With PBEsol on HSE06 bands+SOC, we obtain for ordered Sc0.5In0.5N in P3m1, No. 156 a directionally averaged electron mobility at 300 K of 605.5 cm²/(V s), an ab-plane electron mobility μ_e at T = 300 K of 742.4 cm²/(V s), a 300 K electron mobility along the crystallographic c-axis of 331.7 cm²/(V s), a mean μ_e in the strained plane at 300 K of 742.4 cm²/(V s), an electron mobility perpendicular to the strained plane at 300 K of 331.7 cm²/(V s) and a direction-averaged hole drift mobility at 300 K of 16.52 cm²/(V s).

Calculations on B3 aluminum arsenide (-1.5% uniaxial strain along [110]) with PBEsol on HSE06 bands+SOC yield a directionally averaged electron mobility at 300 K of 489.8 cm²/(V s), a μ_n (∥ stress, 300 K) of 422.3 cm²/(V s), an average electron mobility perpendicular to the stress at 300 K of 523.6 cm²/(V s), a direction-averaged hole drift mobility at 300 K of 323.4 cm²/(V s), a 300 K mobility of holes in the loading direction of 650.5 cm²/(V s) and an average μ_h normal to the stress axis at 300 K of 159.9 cm²/(V s). Measurements on unstrained AlAs (F-43m) find an electron mobility of 294 cm²/(V s) (295 K, Hall mobility) and a hole mobility of 105 cm²/(V s) (300 K, Hall mobility, relatively pure samples).

Calculations on zinc-blende ZnS (+2% uniaxial strain along [110]) with PBEsol on HSE06 bands+SOC yield a directionally averaged electron mobility at 300 K of 450.8 cm²/(V s), a μ_n (∥ stress, 300 K) of 468.4 cm²/(V s), an average electron mobility perpendicular to the stress at 300 K of 442.0 cm²/(V s), a direction-averaged hole drift mobility at 300 K of 52.36 cm²/(V s), a 300 K mobility of holes in the loading direction of 39.01 cm²/(V s) and an average μ_h normal to the stress axis at 300 K of 59.03 cm²/(V s). When unstrained ZnS (sphalerite, F-43m) is measured, the electron mobility is 180 cm²/(V s) (298 K). When unstrained ZnS (β, zincblende, F-43m) is measured, the hole mobility is 10 cm²/(V s).

Calculations on boron nitride (BN) in F-43m, No. 216 (+2% biaxial strain in the (001) plane) with PBEsol on HSE06 bands+SOC yield a directionally averaged electron mobility at 300 K of 974.1 cm²/(V s), a mean μ_e in the strained plane at 300 K of 1206 cm²/(V s), an electron mobility perpendicular to the strained plane at 300 K of 511.0 cm²/(V s), a direction-averaged hole drift mobility at 300 K of 533.3 cm²/(V s), a mean μ_p within the strained plane at T = 300 K of 552.4 cm²/(V s) and a hole mobility μ_⊥ at 300 K (perpendicular to the strain plane) of 495.2 cm²/(V s). As measured, BN (zincblende, F-43m) has an electron mobility of 200 cm²/(V s) (n-type, highest achieved, donor density 6e16 cm-3). As measured, unstrained BN (cubic, F-43m) has a hole mobility of 500 cm²/(V s) (300 K).

Calculations on zinc-blende gallium antimonide in F-43m, No. 216 (-1% biaxial strain in the (110) plane) with PBEsol on HSE06 bands+SOC yield a directionally averaged electron mobility at 300 K of 3315 cm²/(V s), a mean μ_e in the strained plane at 300 K of 3014 cm²/(V s), an electron mobility perpendicular to the strained plane at 300 K of 3919 cm²/(V s), a direction-averaged hole drift mobility at 300 K of 1872 cm²/(V s), a mean μ_p within the strained plane at T = 300 K of 2400 cm²/(V s) and a hole mobility μ_⊥ at 300 K (perpendicular to the strain plane) of 816.4 cm²/(V s). Experimentally, unstrained GaSb (F-43m) has an electron mobility of 5000 cm²/(V s) (295 K). Experimentally, unstrained GaSb (cubic, F-43m) has a hole mobility of 1400 cm²/(V s) (300 K).

With PBEsol on HSE06 bands+SOC, we obtain for NaInSe2 in R-3m, No. 166 a directionally averaged electron mobility at 300 K of 78.15 cm²/(V s), an ab-plane electron mobility μ_e at T = 300 K of 86.06 cm²/(V s), a 300 K electron mobility along the crystallographic c-axis of 62.32 cm²/(V s), a direction-averaged hole drift mobility at 300 K of 10.43 cm²/(V s), a 300 K ab-plane hole mobility μ_h of 14.53 cm²/(V s) and a hole mobility μ_h along [001] at 300 K of 2.226 cm²/(V s).

Calculations on zinc silicon nitride (ZnSiN2) in R3m, No. 160 with PBEsol on HSE06 bands+SOC yield a directionally averaged electron mobility at 300 K of 757.0 cm²/(V s), an ab-plane electron mobility μ_e at T = 300 K of 889.0 cm²/(V s), a 300 K electron mobility along the crystallographic c-axis of 493.0 cm²/(V s), a mean μ_e in the strained plane at 300 K of 889.0 cm²/(V s), an electron mobility perpendicular to the strained plane at 300 K of 493.0 cm²/(V s) and a direction-averaged hole drift mobility at 300 K of 46.02 cm²/(V s).

With PBEsol on HSE06 bands+SOC, we obtain for InAlO3 in R3m (-1.2% biaxial strain in the (0001) plane) a directionally averaged electron mobility at 300 K of 329.5 cm²/(V s), a mean μ_e in the strained plane at 300 K of 338.7 cm²/(V s) and an electron mobility perpendicular to the strained plane at 300 K of 311.2 cm²/(V s).

Calculations on ordered Mg0.5Zn0.5Te in P-4m2, No. 115 (-1.5% biaxial strain in the (001) plane) with PBEsol on HSE06 bands+SOC yield a directionally averaged electron mobility at 300 K of 707.6 cm²/(V s), a mean μ_e in the strained plane at 300 K of 716.5 cm²/(V s), an electron mobility perpendicular to the strained plane at 300 K of 689.9 cm²/(V s), a direction-averaged hole drift mobility at 300 K of 98.74 cm²/(V s), a mean μ_p within the strained plane at T = 300 K of 113.5 cm²/(V s) and a hole mobility μ_⊥ at 300 K (perpendicular to the strain plane) of 69.33 cm²/(V s).

Calculations on BeTe in F-43m (at 6 GPa) with PBEsol on HSE06 bands+SOC yield a directionally averaged electron mobility at 300 K of 746.5 cm²/(V s) and a direction-averaged hole drift mobility at 300 K of 1038 cm²/(V s). When BeTe (zincblende, F-43m) at ambient pressure is measured, the hole mobility is 20 cm²/(V s) (298 K).

With PBEsol on HSE06 bands+SOC, we obtain for ordered Ga0.5Al0.5N in P3m1, No. 156 (-2.4% biaxial strain in the (0001) plane) a directionally averaged electron mobility at 300 K of 936.4 cm²/(V s), a mean μ_e in the strained plane at 300 K of 918.9 cm²/(V s), an electron mobility perpendicular to the strained plane at 300 K of 971.5 cm²/(V s), a direction-averaged hole drift mobility at 300 K of 44.73 cm²/(V s), a mean μ_p within the strained plane at T = 300 K of 57.72 cm²/(V s) and a hole mobility μ_⊥ at 300 K (perpendicular to the strain plane) of 18.74 cm²/(V s). When Ga0.5Al0.5N (alloy, P63mc) is measured, the electron mobility is 33.6 cm²/(V s) (film, doped, 1.4e+18 carriers per cm³, 295 K, Hall mobility, van der Pauw Hall effect). When Ga0.5Al0.5N (alloy, wurtzite, P63mc) is measured, the hole mobility is 2.7 cm²/(V s) (film, 2.2e+17 carriers per cm³, p-type, Mg-doped, on AlN/sapphire template).

Calculations on AlBAs2 in R3m, No. 160 with PBEsol on HSE06 bands+SOC yield a directionally averaged electron mobility at 300 K of 388.5 cm²/(V s), an ab-plane electron mobility μ_e at T = 300 K of 355.8 cm²/(V s), a 300 K electron mobility along the crystallographic c-axis of 454.0 cm²/(V s), a mean μ_e in the strained plane at 300 K of 355.8 cm²/(V s), an electron mobility perpendicular to the strained plane at 300 K of 454.0 cm²/(V s) and a direction-averaged hole drift mobility at 300 K of 632.4 cm²/(V s).

With PBEsol on HSE06 bands+SOC, we obtain for ordered ZnS0.5Te0.5 in P-4m2, No. 115 a directionally averaged electron mobility at 300 K of 524.7 cm²/(V s), an ab-plane electron mobility μ_e at T = 300 K of 501.9 cm²/(V s), a 300 K electron mobility along the crystallographic c-axis of 570.4 cm²/(V s), a direction-averaged hole drift mobility at 300 K of 184.7 cm²/(V s), a 300 K ab-plane hole mobility μ_h of 224.1 cm²/(V s) and a hole mobility μ_h along [001] at 300 K of 105.8 cm²/(V s).

Calculations on SiC in P3m1 (+1.5% biaxial strain in the (0001) plane) with PBEsol on HSE06 bands+SOC yield a directionally averaged electron mobility at 300 K of 693.9 cm²/(V s), a mean μ_e in the strained plane at 300 K of 584.2 cm²/(V s), an electron mobility perpendicular to the strained plane at 300 K of 913.1 cm²/(V s), a direction-averaged hole drift mobility at 300 K of 114.5 cm²/(V s), a mean μ_p within the strained plane at T = 300 K of 169.9 cm²/(V s) and a hole mobility μ_⊥ at 300 K (perpendicular to the strain plane) of 3.777 cm²/(V s). Experimentally, unstrained SiC (6-layer polytype, P63mc) has a hole mobility of 90 cm²/(V s) (300 K, handbook's upper value for pure samples). Experimentally, unstrained SiC (α, 6H, P63mc) has an electron mobility of 400 cm²/(V s) (298 K).

With PBEsol on HSE06 bands+SOC, we obtain for zinc-blende ZnSe (at 1 GPa) a directionally averaged electron mobility at 300 K of 817.6 cm²/(V s) and a direction-averaged hole drift mobility at 300 K of 82.12 cm²/(V s). As measured, ZnSe (F-43m) at ambient pressure has an electron mobility of 600 cm²/(V s) (295 K) and a hole mobility of 28 cm²/(V s) (298 K).

Calculations on zinc-blende indium(III) phosphide with PBEsol on HSE06 bands+SOC yield a directionally averaged electron mobility at 300 K of 3666 cm²/(V s), a μ_n (∥ stress, 300 K) of 3666 cm²/(V s), an average electron mobility perpendicular to the stress at 300 K of 3666 cm²/(V s), a direction-averaged hole drift mobility at 300 K of 169.7 cm²/(V s), a 300 K mobility of holes in the loading direction of 169.7 cm²/(V s) and an average μ_h normal to the stress axis at 300 K of 169.7 cm²/(V s). In the lab, it shows an electron mobility of 4600 cm²/(V s) (295 K) and a hole mobility of 0.015 m²/(V s) (zincblende, 298 K).

With PBEsol on HSE06 bands+SOC, we obtain for ordered Sc0.5Al0.5N in P4/mmm, No. 123 (+1.2% uniaxial strain along [110]) (remark: doubtful) a directionally averaged electron mobility at 300 K of 351.1 cm²/(V s), a μ_n (∥ stress, 300 K) of 451.1 cm²/(V s), an average electron mobility perpendicular to the stress at 300 K of 301.2 cm²/(V s), a direction-averaged hole drift mobility at 300 K of 246.5 cm²/(V s), a 300 K mobility of holes in the loading direction of 260.6 cm²/(V s) and an average μ_h normal to the stress axis at 300 K of 239.4 cm²/(V s).

With PBEsol on HSE06 bands+SOC, we obtain for rutile SnO2 in P42/mnm (+0.75% biaxial strain in the (001) plane) a directionally averaged electron mobility at 300 K of 343.4 cm²/(V s), a mean μ_e in the strained plane at 300 K of 294.5 cm²/(V s) and an electron mobility perpendicular to the strained plane at 300 K of 441.2 cm²/(V s). Measurements on SnO2 (P42/mnm) find an electron mobility of 250 cm²/(V s) (n-type).

Calculations on ordered Mg0.5Zn0.5Se in R-3m, No. 166 with PBEsol on HSE06 bands+SOC yield a directionally averaged electron mobility at 300 K of 172.7 cm²/(V s), an ab-plane electron mobility μ_e at T = 300 K of 173.6 cm²/(V s), a 300 K electron mobility along the crystallographic c-axis of 170.8 cm²/(V s), a μ_n (∥ stress, 300 K) of 170.8 cm²/(V s), an average electron mobility perpendicular to the stress at 300 K of 173.6 cm²/(V s) and a direction-averaged hole drift mobility at 300 K of 13.28 cm²/(V s).

With PBEsol on HSE06 bands+SOC, we obtain for ScInAlN3 in P3m1, No. 156 a directionally averaged electron mobility at 300 K of 181.5 cm²/(V s), an ab-plane electron mobility μ_e at T = 300 K of 187.3 cm²/(V s), a 300 K electron mobility along the crystallographic c-axis of 170.1 cm²/(V s), a direction-averaged hole drift mobility at 300 K of 84.70 cm²/(V s), a 300 K ab-plane hole mobility μ_h of 45.83 cm²/(V s) and a hole mobility μ_h along [001] at 300 K of 162.5 cm²/(V s).

Calculations on ScAl2GaN4 in R-3m, No. 166 with PBEsol on HSE06 bands+SOC yield a directionally averaged electron mobility at 300 K of 200.4 cm²/(V s), an ab-plane electron mobility μ_e at T = 300 K of 216.2 cm²/(V s), a 300 K electron mobility along the crystallographic c-axis of 168.7 cm²/(V s), a direction-averaged hole drift mobility at 300 K of 100.5 cm²/(V s), a 300 K ab-plane hole mobility μ_h of 34.01 cm²/(V s) and a hole mobility μ_h along [001] at 300 K of 233.4 cm²/(V s).

With PBEsol on HSE06 bands+SOC, we obtain for Janus SnSSe in P3m1 (+2% biaxial strain in the (0001) plane) a directionally averaged electron mobility at 300 K of 97.58 cm²/(V s), a mean μ_e in the strained plane at 300 K of 92.48 cm²/(V s), an electron mobility perpendicular to the strained plane at 300 K of 107.8 cm²/(V s), a direction-averaged hole drift mobility at 300 K of 41.02 cm²/(V s), a mean μ_p within the strained plane at T = 300 K of 18.65 cm²/(V s) and a hole mobility μ_⊥ at 300 K (perpendicular to the strain plane) of 85.77 cm²/(V s).

With PBEsol on HSE06 bands+SOC, we obtain for cubic BAs in F-43m (at 4 GPa) a directionally averaged electron mobility at 300 K of 1404 cm²/(V s) and a direction-averaged hole drift mobility at 300 K of 2107 cm²/(V s).

Calculations on zinc-blende cadmium sulphide in F-43m, No. 216 with PBEsol on HSE06 bands+SOC yield a directionally averaged electron mobility at 300 K of 384.0 cm²/(V s) and a direction-averaged hole drift mobility at 300 K of 29.59 cm²/(V s). Measurements on CdS (F-43m) find an electron mobility of 20 cm²/(V s) (sphalerite). Measurements on CdS (P63mc) find a hole mobility of 0.005 m²/(V s) (300 K, pure).

Calculations on zinc-blende BP in F-43m with PBEsol on HSE06 bands+SOC yield a directionally averaged electron mobility at 300 K of 1383 cm²/(V s), a μ_n (∥ stress, 300 K) of 1383 cm²/(V s), an average electron mobility perpendicular to the stress at 300 K of 1383 cm²/(V s), a direction-averaged hole drift mobility at 300 K of 1025 cm²/(V s), a 300 K mobility of holes in the loading direction of 1025 cm²/(V s) and an average μ_h normal to the stress axis at 300 K of 1025 cm²/(V s). In experiments on it, the electron mobility is 40 cm²/(V s) (zincblende, 300 K, approximate) and the hole mobility is 70 cm²/(V s) (300 K).

Calculations on SrGaGeH in P3m1, No. 156 with PBEsol on HSE06 bands+SOC yield a directionally averaged electron mobility at 300 K of 218.8 cm²/(V s), an ab-plane electron mobility μ_e at T = 300 K of 294.0 cm²/(V s), a 300 K electron mobility along the crystallographic c-axis of 68.46 cm²/(V s), a direction-averaged hole drift mobility at 300 K of 358.8 cm²/(V s), a 300 K ab-plane hole mobility μ_h of 435.5 cm²/(V s) and a hole mobility μ_h along [001] at 300 K of 205.4 cm²/(V s).

Calculations on AlBNAs in R3m (-2% uniaxial strain along [0001]) with PBEsol on HSE06 bands+SOC yield a directionally averaged electron mobility at 300 K of 377.4 cm²/(V s), a μ_n (∥ stress, 300 K) of 399.1 cm²/(V s) and an average electron mobility perpendicular to the stress at 300 K of 366.5 cm²/(V s).

Calculations on O3-NaRhO2 in R-3m, No. 166 with PBEsol on HSE06 bands+SOC yield a directionally averaged electron mobility at 300 K of 48.05 cm²/(V s), an ab-plane electron mobility μ_e at T = 300 K of 54.74 cm²/(V s), a 300 K electron mobility along the crystallographic c-axis of 34.66 cm²/(V s), a mean μ_e in the strained plane at 300 K of 54.74 cm²/(V s) and an electron mobility perpendicular to the strained plane at 300 K of 34.66 cm²/(V s).

With PBEsol on HSE06 bands+SOC, we obtain for LiPN2 in I-42d (+1% uniaxial strain along [100]) a directionally averaged electron mobility at 300 K of 258.6 cm²/(V s), a μ_n (∥ stress, 300 K) of 254.3 cm²/(V s) and an average electron mobility perpendicular to the stress at 300 K of 260.6 cm²/(V s).

Calculations on AlBNP in R3m (+4.5% shear strain between [1-100] and [0001]) with PBEsol on HSE06 bands+SOC yield a directionally averaged electron mobility at 300 K of 516.6 cm²/(V s).

Calculations on InGaN2 in R3m (+1% uniaxial strain along [0001]) with PBEsol on HSE06 bands+SOC yield a directionally averaged electron mobility at 300 K of 2705 cm²/(V s), a μ_n (∥ stress, 300 K) of 2946 cm²/(V s), an average electron mobility perpendicular to the stress at 300 K of 2584 cm²/(V s), a direction-averaged hole drift mobility at 300 K of 83.85 cm²/(V s), a 300 K mobility of holes in the loading direction of 33.10 cm²/(V s) and an average μ_h normal to the stress axis at 300 K of 109.2 cm²/(V s).

Calculations on ordered Mg0.5Zn0.5O in R-3m, No. 166 (-1.6% uniaxial strain along [1-100]) with PBEsol on HSE06 bands+SOC yield a directionally averaged electron mobility at 300 K of 226.8 cm²/(V s), a μ_n (∥ stress, 300 K) of 219.9 cm²/(V s) and an average electron mobility perpendicular to the stress at 300 K of 230.2 cm²/(V s).